First-principles data

Ni2CoSi6 in I4/mmm, #139 | r2SCAN+rVV10 | N(E) within ~0.2 eV of EF 0.129 states/eV per atom
IrMgBa2O6 in Fm-3m, #225, at 5 GPa | PBE (remark: not the ground state) | magnetic moment per atom 0.26 Bohr magnetons per atom
Ge3Si3N8 in R3, #146, +1% biaxial strain in the (10-10) plane | PBEsol (remark: doubtful) | hole conductivity effective mass (directional harmonic mean) 1.281 m₀ | strain energy Es 2.799 meV/atom
MgTa11Si8 in P4/m | r²SCAN (remark: doubtful: it includes the strain energy of another functional's geometry) | formation energy from the elements -0.56 eV atom⁻¹
TaSiC2 in R3m | PBEsol | formation energy from the elements 0.09 eV atom⁻¹
alpha-AgF2 | r2SCAN+D3(BJ) | N(E) within ~0.4 eV of EF 0.502 states/eV per atom
GaAl2P2Sb in Imm2 | PET-OMat-S (machine-learned potential) | B0 66 GPa
ReSTe in P-6m2, #187, at 8 GPa | PBE | N(E) within ~0.2 eV of EF 0.722 states/eV per atom | spin polarisation near the Fermi level 14.11 % | highest spin magnetic moment among all atomic sites 0.353 μ_B
AgP2 in P21/c, #14, +1.5% shear strain between [001] and [010] | PBE0 | calculated band gap 1.99 eV
ZrHfO4 in R-3m, #166, at 2 GPa | PBEsol | relative change in volume ΔV/V0 -0.748 %
Nb2TaLi3O9 in Cmmm, #65 | PBEsol | cell volume per atom 12.1 Å³/atom
VInO4 in Cmmm, #65, on the lattice of FeVO4 | PBEsol | calculated band gap 0.92 eV
alpha-cristobalite SiO2 in P41212, #92, +3% biaxial strain in the (110) plane, other dimensions held | non-SCC DFTB (tight binding) | strain energy Es 3.364 meV/atom | mean in-plane stress σ∥ (positive = tensile) 1.324 GPa
Al3W2 in Fmmm, #69 | PET-OMAD-S (machine-learned potential) | lowest zone-center optical phonon frequency (negative if imaginary) 15.83 cm^-1
AlGaB2N4 in Amm2, #38, +1% uniaxial strain along [100] | HSE06@PBE | calculated smallest direct gap 4.554 eV
Sn6Mn3Fe3Sc in P6mm, #183, +1.5% biaxial strain in the (0001) plane | SevenNet-0 (machine-learned potential) | strain energy Es 4.038 meV/atom | mean in-plane stress σ∥ (positive = tensile) 2.405 GPa
3R-WS2 in R3m | GFN1-xTB (tight binding) (remark: doubtful: it relaxed to a cell whose proportions differ from the given one's by over 8%) | G_VRH 38.55 GPa | Hill Young's modulus EH 95.84 GPa | elastic constant C11 207.2 GPa | elastic constant C12 40.01 GPa | elastic constant C13 15.39 GPa; vs measured: WS2 (P63/mmc): Young's modulus 302.4 GPa (monolayer)
InNi2Sb in Immm, #71, at 2 GPa | PET-OMat-S (machine-learned potential) | cell volume per atom 16.0 Å³/atom
SnGe in P63mc, #186, +1.6% uniaxial strain along [11-20], other dimensions held | PBE | lowest zone-center optical phonon frequency (negative if imaginary) 37.82 cm^-1
WCrN2 in Pmm2, #25, -1% uniaxial strain along [010] | PBE | N(E) within ~0.2 eV of EF 0.637 states/eV per atom | average electron speed at the Fermi level 3.284 10⁵ m/s | strain energy Es 1.775 meV/atom | uniaxial stress σ (positive in tension) -6.213 GPa
Co2Fe in I4/mmm, #139 | PBE | N(E) within ~0.2 eV of EF 0.740 states/eV per atom | average electron speed at the Fermi level 3.924 10⁵ m/s | spin polarisation near the Fermi level -49.45 % | highest spin magnetic moment among all atomic sites 2.524 μ_B
GaCr2AuO4 in C2/m, #12, +2% biaxial strain in the (001) plane | PBEsol (remark: not the ground state) | N(E) within ~0.2 eV of EF 0.404 states/eV per atom | spin polarisation near the Fermi level 16.73 % | highest spin magnetic moment among all atomic sites 2.202 μ_B | strain energy Es 7.278 meV/atom | mean in-plane stress σ∥ (positive = tensile) 4.174 GPa
GaAlNP in Pmm2 | PBE | formation energy from the elements -0.47 eV atom⁻¹
Al10CuTa in R-3, #148, +2% uniaxial strain along [0001] | PBEsol | calculated band gap 0.00 eV
HgPdBa2O4 in P4/mmm, #123 | PBEsol | lattice parameter a 3.971 angstrom | lattice constant c 9.693 angstrom | density 7.016 g/cm³ | ⟨dNN⟩ 2.176 angstrom
TiS in P-6m2, +1% uniaxial strain along [0001] | PBEsol | cell volume per atom 14.4 Å³/atom; vs measured: unstrained TiS (R-3m): volume 14.86 Å³/atom (diffraction)
Mo4Ti8CN3 in P-3m1, #164, at 16 GPa | revPBE | N(E) within ~0.4 eV of EF 0.820 states/eV per atom
Bi12Os4La in Im-3, #204 | PET-MAD-S 1.6 (machine-learned potential) | lowest zone-center optical phonon frequency (negative if imaginary) -25.27 cm^-1
ZnCdCl4, nanosheet, +2% biaxial strain in its plane | PW91 | calculated smallest direct gap 3.890 eV
Ga4Se3S in P3m1, #156, -1.2% biaxial strain in the (0001) plane | PBE+D3(BJ) | lowest zone-center optical phonon frequency (negative if imaginary) 20.68 cm^-1
TaPV2O10 in Pm, #6 | HSE06 | calculated smallest direct gap 2.802 eV
FeNiGe2 in Pmc21, -2.25% biaxial strain in the (001) plane | WC | magnetic moment per atom 0.25 Bohr magnetons per atom